Computed values

Q: What does GLLB-SC give for GaAlN2 in P3m1 (-3% biaxial strain in the (0001) plane, other dimensions held)?
A: The theoretical band gap is 4.46 eV.

Q: What does DFT-PBE give for BaO₈P₂Sr₂ in R3̄m (+1.5% biaxial strain in the (0001) plane)?
A: The lattice constant a is 5.602 Å, the lattice constant c is 20.32 Å, the density is 4.533 g/cm³, the mean distance to the nearest neighbour is 1.799 Å, the shortest distance from P to its first shell of neighbours is 1.554 Å and the longest distance from P to its first shell of neighbours is 1.566 Å.

Q: What does PBE+D3(BJ) give for ordered AlSe₀.₇₅S₀.₂₅ in P3m1 (-1.5% biaxial strain in the (0001) plane) (remark: without LO-TO splitting)?
A: The top optical phonon is 480 cm⁻¹.

Task: estimate the DFT-PBE result for ordered Ta₀.₅Nb₀.₅C in P4/mmm.
Answer: density 11.01 g/cm³, mean distance to the nearest neighbour 2.239 Å, lattice constant a 3.167 Å, lattice constant c 4.478 Å and mean distance from the C site to its 6 nearest neighbours 2.239 Å

Task: estimate the DFT-PBE result for GaInSe₃ in R32.
Answer: density 5.730 g/cm³, mean distance to the nearest neighbour 2.652 Å, lattice constant a 6.806 Å, lattice constant c 18.27 Å and mean distance from the Se site to its 4 nearest neighbours 2.721 Å

Task: estimate the DFT-PBEsol result for Os₂Si₂Th in I4/mmm (+3% uniaxial strain along [001], other dimensions held).
Answer: density of states within about 0.2 eV of the Fermi level 0.556 states/eV per atom, energy relative to the unstrained cell 13.31 meV/atom and uniaxial stress, positive in tension 7.816 GPa

Task: estimate the HSE06@PBE result for ordered AlTe₀.₅Se₀.₂₅S₀.₂₅ in P3m1 (on the lattice of Ga4Te2SeS).
Answer: theoretical band gap 1.28 eV

Q: What does DFT-PBE give for ordered In₀.₅Ga₀.₅AlO₃ in Cm (-3% biaxial strain in the (100) plane)?
A: The volume is 10.9 Å³ per atom.

Task: estimate the DFT (LDA) result for CGeSi₂ in P3m1 (+3% biaxial strain in the (0001) plane).
Answer: density of states within about 0.2 eV of the Fermi level 0.124 states/eV per atom

Task: estimate the AM05 result for Na in Im-3m.
Answer: density of states within about 0.2 eV of the Fermi level 0.440 states/eV per atom, mean Fermi velocity 11.13 10⁵ m/s, shear modulus (Hill average) 4.54 GPa, Young's modulus (Hill average) 11.76 GPa, elastic constant C11 12.68 GPa and elastic constant C12 7.98 GPa
As measured, it has a shear modulus of 2.53 GPa, a Young's modulus of 6.8 GPa (bcc), a C11 of 7 GPa (single crystal, 300 K) and a C12 of 6.45 GPa (bcc, single crystal, 298 K).

Q: What does DFT-PBEsol give for GaIn₅P₅Sb in P3m1 (on the lattice of In5GaAs5Sb)?
A: The mean distance to the nearest neighbour is 2.598 Å and the mean distance from the P site to its 4 nearest neighbours is 2.608 Å.

Task: estimate the DFT (LDA) result for a sheet of SnAsSe3 (+2.4% uniaxial strain in its plane, at right angles to a shortest lattice vector).
Answer: electron affinity 4.71 eV

Q: What does DFT-PBE give for HV₂ in C222 (-1.6% biaxial strain in the (100) plane)?
A: The volume is 9.7 Å³ per atom.

Q: What does DFT-PBEsol give for AuSi₃Sr in I4mm (+2.25% biaxial strain in the (001) plane, other dimensions held) (remark: doubtful)?
A: The energy relative to the unstrained cell is 11.94 meV/atom.

Task: estimate the SevenNet-l3i5 (machine-learned potential) result for InAl4N5 in R-3m.
Answer: energy of formation -0.85 eV per atom

Task: estimate the DFT-HSE06 result for Al₃As₅Ga₃Sb in P3m1.
Answer: theoretical smallest direct gap 0.557 eV

Q: What does SevenNet-0 (machine-learned potential) give for O₆Pb₂SnTa in P4/mmm?
A: The volume is 14.0 Å³ per atom.

Task: estimate the LDA+U result for ordered W₀.₅Mo₀.₅VO₅ in P4̄.
Answer: mean electron mass 1.42 electron masses

Q: What does r2SCAN+rVV10 give for a sheet of WTiTe4?
A: The density of states within about 0.2 eV of the Fermi level is 0.725 states/eV per atom.

Task: estimate the PET-OMat-S (machine-learned potential) result for BaF₆Sn in R3̄.
Answer: volume 23.4 Å³ per atom

Task: estimate the DFT-r2SCAN result for SrCaSn2O6 in I-42m.
Answer: mean electron mass 0.31 electron masses

Task: estimate the SevenNet-0 (machine-learned potential) result for ordered Zr₀.₅Ti₀.₅H in Pmmm (+3% uniaxial strain along [010]).
Answer: energy relative to the unstrained cell 2.992 meV/atom and uniaxial stress, positive in tension 2.547 GPa

Task: estimate the DFT (LDA) result for Mo₃S₄Se₂ in P3m1.
Answer: energy of formation -0.77 eV per atom

Q: What does DFT-PBE give for Mn₂Ti in P6₃/mmc?
A: The lattice constant a is 4.729 Å, the lattice constant c is 7.808 Å, the density is 6.928 g/cm³ and the mean distance to the nearest neighbour is 2.469 Å.
Experimentally, it has a = 4.825, c = 7.917 Å (C14).

Task: estimate the DFT-PBEsol result for AsAuSSe in R3m (at 3 GPa).
Answer: volume 22.2 Å³ per atom

Task: estimate the DFT-PBEsol result for L10 MnPd in P4/mmm (remark: not the ground state).
Answer: volume 14.6 Å³ per atom
When MnPd (P4/mmm) is measured, the volume is 14.84 Å³/atom (diffraction).

Task: estimate the DFT-PBE result for AgAuO in Cmme.
Answer: mean electron mass 0.42 electron masses

Task: estimate the PBE0 result for Ga2TeSe in P-3m1.
Answer: theoretical band gap 1.80 eV
When GaTe0.5Se0.5 (alloy, monoclinic, C2/m) is measured, the band gap is 1.8 eV (nanostructure, photoluminescence).

Task: estimate the DFT-PBEsol result for Li₂NiO₈W₂ in P1̄.
Answer: longest distance from Ni to its first shell of neighbours 2.118 Å

Task: estimate the rev-vdW-DF2 result for ordered GeS₀.₂₅Se₀.₇₅ in Pm (-1% uniaxial strain along [001]).
Answer: volume 22.7 Å³ per atom

Task: estimate the DFT-r2SCAN result for C₂SiZr in P3m1 (remark: doubtful: the gap is so narrow that the bands may be inverted).
Answer: hole mass (harmonic mean over directions) 0.305 m_e

Task: estimate the DFT-PBEsol result for O₂V(R) (spins ferromagnetic).
Answer: net moment 0.33 μB per atom